Task: estimate the PET-OMat-S (machine-learned potential) result for W3Mo5N8 (P3m1) (+1.6% uniaxial strain along [0001]).
Answer: volume 10.3 Å³ per atom

Q: What does PBE+SOC give for a 2D form of CdZnF<sub>4</sub> (uniaxial ε = +2.4% along the shortest lattice translation)?
A: The electron affinity is 4.66 eV.

Task: estimate the DFT (LDA) result for rock salt CsF.
Answer: mean electron mass 1.30 electron masses

Task: estimate the PET-MAD-S 1.6+D3(BJ) (machine-learned potential) result for hexagonal CsMgCl3 (P63/mmc) (+1% biaxial strain in the (0001) plane, other dimensions held).
Answer: energy relative to the unstrained cell 0.753 meV/atom and mean in-plane stress, positive in tension 0.420 GPa

Q: What does DFT-PBEsol give for SiO<sub>2</sub> (C2/c) (remark: without LO-TO splitting)?
A: The top optical phonon is 1238 cm⁻¹.
As measured, SiO2 (rutile (stishovite), P42/mnm) has a highest zone-centre phonon of 967 cm⁻¹ (Raman scattering).

Task: estimate the rev-vdW-DF2 result for SnGeO2 (P4/nmm) (+3% biaxial strain in the (001) plane).
Answer: energy relative to the unstrained cell 15.05 meV/atom and mean in-plane stress, positive in tension 4.986 GPa

Q: What does GFN1-xTB (tight binding) give for WMoS2Se2 (Pm) (+3% biaxial strain in the (001) plane)?
A: The mean electron mass is 0.93 electron masses.

Q: What does PBE+U give for Li<sub>14</sub>Mn<sub>2</sub>O<sub>9</sub> (P-3)?
A: The calculated gap between filled and empty bands at the mesh's k-points, which can be wider than the band gap (0 if under 0.1 eV) is 2.68 eV.

Task: estimate the MACE-MPA-0 (machine-learned potential) result for Al<sub>8</sub>P<sub>2</sub>Bi<sub>3</sub>Sb<sub>3</sub> (P3m1).
Answer: bulk modulus 56 GPa

Task: estimate the PET-OMAD-S (machine-learned potential) result for Ca<sub>2</sub>Mg<sub>4</sub>PBi<sub>3</sub> (P3m1).
Answer: shear modulus (Hill average) 24.27 GPa, Young's modulus (Hill average) 60.24 GPa, elastic constant C11 71.27 GPa, elastic constant C12 28.03 GPa, elastic constant C13 22.81 GPa and elastic constant C33 60.91 GPa

Task: estimate the LAK result for Ba<sub>2</sub>Hf<sub>2</sub>Se<sub>3</sub>Te<sub>3</sub> (P-6m2) (under an applied pressure of 2 GPa).
Answer: density of states within about 0.2 eV of the Fermi level 0.193 states/eV per atom

Q: What does DFT-PBE give for CdHgSe2 (P-4m2)?
A: The volume is 30.3 Å³ per atom.

Task: estimate the PBE+D2 result for Si<sub>5</sub>Ge<sub>3</sub> (P-43m).
Answer: calculated band gap 0.45 eV

Task: estimate the bond-order (force field) result for CdZnTe<sub>2</sub> (Pmm2) ((001)-plane biaxial strain: +0.5%).
Answer: energy relative to the unstrained cell 0.264 meV/atom and mean in-plane stress, positive in tension 0.277 GPa

Q: What does MACE-MPA-0 (machine-learned potential) give for TiNbAl<sub>2</sub> (Cmmm)?
A: The shear modulus (Hill average) is 61.01 GPa, the Young's modulus (Hill average) is 161.5 GPa, the Poisson's ratio (Hill average) is 0.324, the longitudinal speed of sound in a polycrystal is 6.907 km/s, the transverse speed of sound in a polycrystal is 3.526 km/s and the elastic Debye temperature is 462.2 K.

Task: estimate the DFT-PBEsol result for KSbS<sub>2</sub> (C2/c) (strained +3.38% in shear between [001] and [010]).
Answer: calculated band gap 1.38 eV
Experimentally, unstrained KSbS2 (C2/c) has a band gap of 1.67 eV (polycrystal, 300 K, database entry flagged as not calculated).

Task: estimate the PET-MAD-S 1.6+D3(BJ) (machine-learned potential) result for Sb2Te3 (R-3m) (+1.5% biaxial strain in the (0001) plane).
Answer: volume 33.3 Å³ per atom
When unstrained Sb2Te3 (R-3m) is measured, the volume is 31.97 Å³/atom (302 K, diffraction).

Task: estimate the PET-OMat-S (machine-learned potential) result for NbSiC<sub>2</sub> (P6<sub>3</sub>mc).
Answer: shear modulus (Hill average) 77.62 GPa, Young's modulus (Hill average) 204.2 GPa, elastic constant C11 326.6 GPa, elastic constant C12 128.4 GPa, elastic constant C13 86.24 GPa and elastic constant C33 409.7 GPa

Q: What does PET-MAD-S 1.6 (machine-learned potential) give for TaNbMoP<sub>3</sub> (P3m1) ((0001)-plane biaxial strain: +1%)?
A: The energy relative to the unstrained cell is 2.724 meV/atom and the mean in-plane stress, positive in tension is 2.814 GPa.

Q: What does DFT-PBEsol give for Fe<sub>5</sub>Co<sub>6</sub>Pt<sub>2</sub>Ni (P4mm)?
A: The volume is 11.5 Å³ per atom.

Task: estimate the DFT-PBEsol result for MgCd<sub>2</sub>ZnS<sub>4</sub> (P3m1) (-3.6% strain along [11-20], no Poisson relaxation).
Answer: lowest optical phonon at the zone centre (negative if imaginary) 32.35 cm⁻¹, mean electronic relative permittivity 5.602 and long-wavelength refractive index (mean over directions) 2.367

Task: estimate the DFT-r2SCAN result for TiNbSi<sub>4</sub> (P2<sub>1</sub>/m).
Answer: mean distance from the Nb site to its 10 nearest neighbours 2.692 Å

Task: estimate the DFT-PBE result for Zr<sub>3</sub>PtS<sub>8</sub> (R-3m).
Answer: lowest optical phonon at the zone centre (negative if imaginary) -106.5 cm⁻¹

Task: estimate the PBE+U result for CaZn<sub>3</sub>Cr<sub>4</sub>O<sub>12</sub> (Im-3).
Answer: lattice constant a 7.410 Å